{"compound": "tetragonal SrCdBiF", "space_group": "P4/nmm", "system": "-2% [110] uniaxial strain", "method": "DSH", "calculated min. direct gap [eV]": 1.051}
{"compound": "monoclinic Ga6AsP2Sb3", "space_group": "C2/m", "system": "at the lattice parameters of In6AsP2Sb3", "method": "BEEF-vdW", "calculated E_gap [eV]": 0.00}
{"compound": "tetragonal Ta4CoSi", "space_group": "I422", "system": "+1.6% [110] uniaxial strain", "method": "PET-OMat-S (machine-learned potential)", "minimum optical phonon frequency ω_min at the Γ point (imaginary modes negative) [1/cm]": 70.45}
{"compound": "tetragonal HfPtO4", "space_group": "I41md", "method": "DFT (PBEsol)", "ΔH_f [eV/atom]": -1.98}
{"compound": "O", "space_group": "P3221", "method": "PET-OMat-S+D3(BJ) (machine-learned potential)", "cell volume per atom [Å^3/atom]": 13.3}
{"compound": "trigonal HfPt4Se9Te", "space_group": "P3m1", "method": "rVV10", "elastic tensor component C33 [GPa]": 39.27, "elastic tensor component C44 [GPa]": 20.51, "Hill-averaged Poisson ratio": 0.255}
{"compound": "tetragonal Rb2TeO4", "space_group": "I4/mmm", "method": "PBEsol0", "calculated E_gap [eV]": 3.60}
{"compound": "hexagonal Cd3N2", "space_group": "P63/mmc", "method": "MACE-MPA-0 (machine-learned potential)", "B_0 [GPa]": 101}
{"compound": "triclinic Pb2Hg4Se3S3", "space_group": "P1", "system": "+2% isotropic strain within the (001) plane", "method": "GW (G0W0 from HSE06)", "calculated E_gap [eV]": 2.27}
{"compound": "monoclinic Hf2ZrTi3Al6", "space_group": "C2/m", "method": "r2SCAN meta-GGA", "volumetric mass density [g/cm^3]": 5.971, "average nearest-neighbor distance ⟨d_NN⟩ [Å]": 2.893, "cell length a [Å]": 10.12, "length of lattice vector b [Å]": 5.803, "cell length c [Å]": 7.136, "β angle of the conventional unit cell [degrees]": 90.54}
{"compound": "orthorhombic NbCuNi6", "space_group": "Cmmm", "method": "DFT (PBEsol)", "DOS within ~0.2 eV of E_F [states/eV per atom]": 1.084}
{"compound": "tetragonal BaMgZnGa2", "space_group": "I-4m2", "method": "r2SCAN meta-GGA", "cell length a [Å]": 4.579, "cell length c [Å]": 11.31, "volumetric mass density [g/cm^3]": 5.131, "average nearest-neighbor distance ⟨d_NN⟩ [Å]": 2.847, "shortest Ga–X distance (X in the first shell) [Å]": 2.624, "distance from gallium to the furthest atom in its first coordination sphere [Å]": 2.746}
{"compound": "zinc-blende SrO", "expt.": "SrO (Fm-3m): electronic permittivity 3.3 (from n squared); SrO (rock-salt, Fm-3m): refractive index 1.87 (at 589 nm)", "method": "DFT-LDA", "mean clamped-ion dielectric constant": 3.469, "orientationally averaged refractive index in the long-wavelength limit": 1.863, "optical anisotropy Δn (n_e − n_o)": 0.000}
{"compound": "YHfPdCu", "space_group": "F-43m", "method": "MS1", "ΔH_f [eV/atom]": -0.42}
{"compound": "hexagonal LiICl2", "space_group": "P63/mmc", "method": "optB88-vdW", "minimum optical phonon frequency ω_min at the Γ point (imaginary modes negative) [1/cm]": -29.65}
{"compound": "berndtite (SnS2)", "space_group": "P-3m1", "system": "-4.5% isotropic strain within the (0001) plane", "expt.": "unstrained SnS2 (P-3m1): highest zone-centre phonon 339 cm⁻¹ (single crystal, room-temperature far-infrared reflectivity)", "method": "r2SCAN+D3(BJ)", "remark": "without LO-TO splitting", "highest-frequency Γ mode without LO–TO splitting [1/cm]": 381}
{"compound": "monoclinic GaAl2N2As", "space_group": "P21", "method": "SCAN", "remark": "doubtful: it includes the strain energy of another functional's geometry", "ΔH_f [eV/atom]": -0.86}
{"compound": "Ga7AlN5As3", "space_group": "P3m1", "system": "-3% biaxial strain in the (0001) plane", "method": "SOGGA", "DOS within ~0.4 eV of E_F [states/eV per atom]": 0.120, "E_strain [meV/atom]": 21.50, "average in-plane stress (σ_xx + σ_yy)/2 (tensile > 0) [GPa]": -7.941}
{"compound": "monoclinic In5GaAs2Sb4", "space_group": "C2", "method": "PET-OMAD-S (machine-learned potential)", "ΔH_f [eV/atom]": -0.11}
{"compound": "orthorhombic IrAl7", "space_group": "Cmmm", "method": "HSE12", "DOS within ~0.2 eV of E_F [states/eV per atom]": 0.239}
{"compound": "orthorhombic VWRhPt", "space_group": "Pmmm", "system": "+4.5% shear, axes [100] and [001]", "method": "GAM", "DOS within ~0.2 eV of E_F [states/eV per atom]": 0.602, "average v_F [10⁵ m/s]": 5.126, "E_strain [meV/atom]": 19.04, "stress in shear [GPa]": 9.364}
{"compound": "rhombohedral Ti2Pd2GeSi", "space_group": "R3m", "method": "r2SCAN meta-GGA", "minimum optical phonon frequency ω_min at the Γ point (imaginary modes negative) [1/cm]": 65.44, "mean clamped-ion dielectric constant": 19.54, "orientationally averaged refractive index in the long-wavelength limit": 4.420}
{"compound": "rhombohedral Y2Sc3In2N7", "space_group": "R3m", "system": "-1.5% isotropic strain within the (0001) plane", "method": "HSE06 hybrid DFT", "calculated E_gap [eV]": 1.54}
{"compound": "cubic AlHfIr2", "space_group": "Fm-3m", "method": "HSE06 hybrid DFT", "calculated E_gap [eV]": 0.00}
{"compound": "monoclinic Ba2MnH7", "space_group": "Cm", "method": "r2SCAN meta-GGA", "minimum optical phonon frequency ω_min at the Γ point (imaginary modes negative) [1/cm]": 54.80, "mean clamped-ion dielectric constant": 4.360, "orientationally averaged refractive index in the long-wavelength limit": 2.088}
{"compound": "tetragonal Ca3MgCuAg", "space_group": "I4/mmm", "method": "r2SCAN+SOC", "DOS within ~0.4 eV of E_F [states/eV per atom]": 0.690, "alloy formation enthalpy from the P4/mmm parent compounds Ca3MgAg2 and Ca3MgCu2 [meV/atom]": 6.726}
{"compound": "wurtzite ZnS", "system": "[11-20] axis strained by -2.4%, remaining dimensions unchanged", "method": "PET-OMAD-S (machine-learned potential)", "E_strain [meV/atom]": 4.522, "tension-positive uniaxial stress [GPa]": -3.184}
{"compound": "tetragonal AgMn2InTe4", "space_group": "I-42m", "system": "+1.5% isotropic strain within the (001) plane", "method": "DD-RSH-CAM", "calculated min. direct gap [eV]": 2.071, "max. atomic spin moment m_s [μB]": 4.732}
{"compound": "trigonal LaInSi2", "space_group": "P-3m1", "method": "PET-MAD-S 1.6 (machine-learned potential)", "elastic tensor component C44 [GPa]": 28.77, "Hill-averaged Poisson ratio": 0.298, "v_L (polycrystal) [km s⁻¹]": 4.386, "aggregate shear-wave velocity V_S [km s⁻¹]": 2.353, "elastic-constant Debye temperature T_D [K]": 271.3}
{"compound": "orthorhombic TaNbP2", "space_group": "Pmm2", "system": "(010)-plane biaxial strain: +1.5%, cell clamped out of plane", "method": "r2SCAN meta-GGA", "calculated E_gap [eV]": 0.00}
{"compound": "orthorhombic KNa2H3", "space_group": "Immm", "method": "r2SCAN+D3(BJ)", "calculated min. direct gap [eV]": 3.512}
{"compound": "K2Li4BiSb", "space_group": "Pmm2", "method": "PET-MAD-S 1.6 (machine-learned potential)", "remark": "without LO-TO splitting", "highest-frequency Γ mode without LO–TO splitting [1/cm]": 380}